First-principles data

ZrSe$_{2}$I$_{2}$ (space group C2/m) (+2% biaxial strain in the (001) plane) was studied in MACE-MPA-0+D3(BJ) (machine-learned potential), where its energy relative to the unstrained cell equals 5.442 meV/atom and its mean in-plane stress, positive in tension equals 1.353 GPa.

Within BEEF-vdW, WTa$_{5}$CN$_{5}$ (space group P3m1) is found to have a volume of 11 Å³/atom.

As measured, GaN (P63mc) has a thermal conductivity of 210 W/(m K) (300 K), a thermal conductivity of 2 W/(cm K) (single crystal, 1e+18 carriers per cm³, in the basal plane, 298 K, n-type, laser flash) and a thermal conductivity of 225 W/(m K) (wurtzite, along c, low defect density, natural isotopes). hexagonal gallium nitride was studied in DFT-PBEsol, where its lowest optical phonon at the zone centre (negative if imaginary) equals 137.9 cm⁻¹, its mean lattice thermal conductivity at 300 K equals 224.1 W/(m K), its lattice thermal conductivity across the c axis at 300 K equals 226.1 W/(m K), its lattice thermal conductivity along the c axis at 300 K equals 220.0 W/(m K) and its mean lattice thermal conductivity at 300 K with a single isotope of each element equals 303.9 W/(m K).

Within MACE-MPA-0 (machine-learned potential), calcium pyrophosphate (space group C2/m) (remark: without LO-TO splitting) is found to have a highest zone-center phonon frequency of 1039 cm-1.

Within SCAN, CoPtGe (space group F-43m) (on the lattice of RhPtGe) is found to have a density of states within about 0.2 eV of the Fermi level of 0.664 states/eV per atom, a mean Fermi velocity of 5.581 10⁵ m/s, a spin polarisation near the Fermi level of -34.44 % and a largest spin moment on one atom of 1.427 μB.

Within DFT-PBEsol, Ge$_{3}$SnS$_{3}$Se (space group R3m) is found to have a formation energy of -0.3 eV/atom.

BeZn5SSe5 (space group Pm) was studied in DFT-r2SCAN, where its theoretical smallest direct gap equals 2.192 eV.

intermetallic Y$_{4}$RuAg$_{3}$ (space group P4/mmm) was studied in PET-OMat-S (machine-learned potential), where its lowest optical phonon at the zone centre (negative if imaginary) equals 44.85 cm⁻¹.

Experiment gives unstrained SrSiO3 (C2/c) a refractive index of 1.599 (at 589 nm, least principal value). Within DFT-PBEsol, α-strontium metasilicate (+3.6% biaxial strain in the (001) plane) is found to have a lowest optical phonon at the zone centre (negative if imaginary) of 77.42 cm⁻¹, a mean electronic relative permittivity of 2.768 and a long-wavelength refractive index (mean over directions) of 1.664.

Within DFT-r2SCAN, Cd$_{6}$S$_{4}$TeSe (space group Cm) is found to have a mean distance from Se to its 4 nearest neighbours of 2.668 Å and a mean distance from Te to its 4 nearest neighbours of 2.814 Å.

the rubidium gold chloride Rb$_{2}$AuCl (space group Cmcm) (+2.4% uniaxial strain along [010]) was studied in DFT-HSE06, where its lattice constant a equals 4.761 Å, its lattice constant b equals 26.95 Å, its lattice constant c equals 4.806 Å, its density equals 4.345 g/cm³, its mean distance to the nearest neighbour equals 3.243 Å and its shortest distance from Au to its first shell of neighbours equals 2.997 Å.

Within DFT-PBEsol, intermetallic ScZr$_{4}$Sn (space group Cmmm) is found to have an elastic Debye temperature of 282.5 K.

Within DFT-r2SCAN, the cadmium magnesium oxide CdMg$_{3}$O$_{4}$ (space group R3m) is found to have a mean electron effective mass of 0.38 m_e.

CdGa4Sb4S (space group R3m) was studied in PET-OMAD-S (machine-learned potential), where its volume equals 28 Å³/atom.

Within DFT-PBEsol, Cs$_{2}$SiCl$_{5}$I (space group I4mm) is found to have an elastic Debye temperature of 138.3 K.

cubic double perovskite strontium aluminum niobate was studied in SevenNet-l3i5 (machine-learned potential), where its volume equals 12 Å³/atom.

Within revTPSS, the cobalt gallium germanide Co$_{2}$GaGe (space group Fm$\bar{3}$m) is found to have a density of states within about 0.2 eV of the Fermi level of 0.351 states/eV per atom, a mean Fermi velocity of 5.522 10⁵ m/s, a spin polarisation near the Fermi level of 36.00 % and a largest spin moment on one atom of 0.681 μB.

Rh$_{2}$Fe$_{2}$Ba$_{2}$SbAs$_{3}$ (space group C2) was studied in MACE-MPA-0 (machine-learned potential), where its lowest optical phonon at the zone centre (negative if imaginary) equals 47.64 cm⁻¹.

Within SevenNet-l3i5 (machine-learned potential), Hf3AuCu2 (space group P4/mmm) is found to have a formation energy of -0.2 eV/atom.

Within DFT-PBEsol, intermetallic Ta$_{3}$NbMo$_{3}$Pt (space group Pmmm) is found to have a density of states within about 0.4 eV of the Fermi level of 0.636 states/eV per atom, a shear modulus (Hill average) of 95.01 GPa, a Young's modulus (Hill average) of 252.7 GPa, a highest zone-centre vibration of the computed cell of 258.2 cm⁻¹, an energy of mixing from Nb4Mo3Pt and Ta4Mo3Pt in the Pmmm structure of 2.164 meV/atom and a Poisson's ratio (Hill average) of 0.330.

Within HSE03, the indium aluminum nitride InAl$_{3}$N$_{4}$ (space group P3m1) is found to have a theoretical smallest direct gap of 2.353 eV.

the lanthanum yttrium carbide La$_{3}$YC$_{8}$ (space group Immm) was studied in DFT-HSE06, where its density of states within about 0.4 eV of the Fermi level equals 0.271 states/eV per atom, its shear modulus (Hill average) equals 41.18 GPa, its Young's modulus (Hill average) equals 108.9 GPa, its highest zone-centre vibration of the computed cell equals 1736 cm⁻¹, its energy of mixing from YC2 and LaC2 in the I4/mmm structure equals 25.27 meV/atom and its Poisson's ratio (Hill average) equals 0.322.

intermetallic Mg$_{3}$TiPd$_{4}$ (space group P4/mmm) was studied in PET-OMat-S (machine-learned potential), where its bulk modulus equals 96 GPa.

Within MACE-MPA-0 (machine-learned potential), FeCo2Al4 (space group I4/mmm) (remark: without LO-TO splitting) is found to have a highest zone-center phonon frequency of 385 cm-1.